Computed values

- chromium vanadium oxide CrVO3 [No. 155], +2% biaxial strain in the (0001) plane: PBE0 highest spin magnetic moment among all atomic sites 2.858 μB
- Sr5V2Cr3O14 [P1]: PBE+U highest spin magnetic moment among all atomic sites 2.860 μB
- rubidium vanadium fluoride RbVF6 [No. 132]: DFT-r2SCAN highest spin magnetic moment among all atomic sites 0.000 μB
- strontium nickel bismuth oxide Sr2NiBi2O6 [No. 64]: PBE+U highest spin magnetic moment among all atomic sites 1.680 μB
- AuNiVF6 [P42nm]: PBE+U highest spin magnetic moment among all atomic sites 1.930 μB
- fcc Ni, spins alternating (001) planes: DFT-PBEsol highest spin magnetic moment among all atomic sites 0.001 μB, intraband plasma frequency ωp (isotropic average) 6.552 eV, bare in-plane plasma frequency ωp,ab 6.552 eV, Drude ħω_p (c-axis component) 6.553 eV, direction-averaged resistivity scaling figure of merit (ρ0λ) 2.925 10⁻¹⁶ Ω m², product of resistivity and electron mean free path in the ab plane 2.935 10⁻¹⁶ Ω m² [experimental value: Ni (Fm-3m): ordered moment = 0.6 μB (for Ni, reduced to saturation at 0 K), plasma energy = 4.88 eV (Drude fit by eye to infrared optical constants), product of resistivity and mean free path = 18.3 10⁻¹⁶ Ω m² (film, 295 K, by Fuchs' model, Fuchs-Sondheimer fit of resistivity against thickness)]
- lanthanum iron zinc oxide La4FeZnO8 [No. 1]: PBE+U highest spin magnetic moment among all atomic sites 3.700 μB
- vanadium chloride VCl3 [No. 148]: rVV10 (remark: not the ground state) highest spin magnetic moment among all atomic sites 1.650 μB
- YCo4Ni2Ga6 [Immm]: DFT-PBE highest spin magnetic moment among all atomic sites 0.120 μB
- GdHf2Al2 intermetallic [No. 136]: PBE+U highest spin magnetic moment among all atomic sites 7.060 μB
- Cd3MnTe4 [Pmm2], +4.5% biaxial strain in the (001) plane, other dimensions held: B3LYP highest spin magnetic moment among all atomic sites 4.515 μB
- lithium vanadium oxide Li8VO6 [No. 148]: PW91 highest spin magnetic moment among all atomic sites 0.939 μB
- FeMg3Si2O8 [No. 26], +2.25% uniaxial strain along [010]: DFT-r2SCAN highest spin magnetic moment among all atomic sites 3.658 μB, elastic strain energy 4.263 meV/atom, uniaxial stress (+ tensile, − compressive) 6.080 GPa
- CrV2O3F6 [No. 9]: PBE+U highest spin magnetic moment among all atomic sites 2.860 μB
- titanium niobium oxide TiNbO4 [No. 29]: DFT-PBEsol highest spin magnetic moment among all atomic sites 0.383 μB
- sodium titanium vanadium fluoride Na6TiV2F18 [No. 164]: PBE+U highest spin magnetic moment among all atomic sites 0.980 μB
- potassium nickel oxide K2NiO2 [No. 139]: LAK highest spin magnetic moment among all atomic sites 1.345 μB
- strontium manganese molybdenum oxide Sr4Mn6MoO16 [No. 217]: DFT-r2SCAN highest spin magnetic moment among all atomic sites 3.670 μB
- AgInV2O6 [P4/mmm]: DFT-r2SCAN (remark: doubtful) highest spin magnetic moment among all atomic sites 0.756 μB
- FeTaO4 [P21/c], +2.4% uniaxial strain along [100]: DFT-PBE highest spin magnetic moment among all atomic sites 3.840 μB, elastic strain energy 3.139 meV/atom, uniaxial stress (+ tensile, − compressive) 3.924 GPa [experimental value: unstrained FeTaO4 (P42/mnm): ordered moment = 2.96 μB (for Fe, 77 K)]
- Mn2Na2AsSb [No. 99], -1.2% uniaxial strain along [110]: DFT-PBE highest spin magnetic moment among all atomic sites 3.994 μB
- potassium nickel oxide KNi2O3 [No. 12]: PBE+U highest spin magnetic moment among all atomic sites 1.750 μB
- rubidium manganese antimonide RbMnSb [No. 129]: DFT-PBE highest spin magnetic moment among all atomic sites 3.690 μB [experimental value: ordered moment = 4.22 μB (for Mn, at 9.9 K, by neutron diffraction)]
- Zn2CrMnF10 [P21/c]: PBE+U highest spin magnetic moment among all atomic sites 3.850 μB